{"formula": "cubic BaFeO3", "sg": "Pm-3m", "case": "+2.4% uniaxial strain along [111]", "xc": "PBEsol", "volume per atom [Å3/atom]": 12.1, "measured": "unstrained BaFeO3 (R3m): volume 13.08 Å³/atom (293 K, diffraction)"}
{"formula": "Sn3Mg2Se2Te3", "sg": "Immm", "case": "-1.5% biaxial strain in the (001) plane", "xc": "HSE06", "computed bandgap [eV]": 0.48}
{"formula": "LaAu2SbAs", "sg": "P4/nmm", "case": "on the lattice of LaPd2SbAs", "xc": "HSE12s", "remark": "doubtful", "density of electronic states g(E) within roughly 0.2 eV on either side of the Fermi level [states/eV per atom]": 0.190}
{"formula": "C2N2Se", "sg": "Cmce", "xc": "r²SCAN+D3(BJ)", "remark": "doubtful", "lattice parameter c [Å]": 12.77}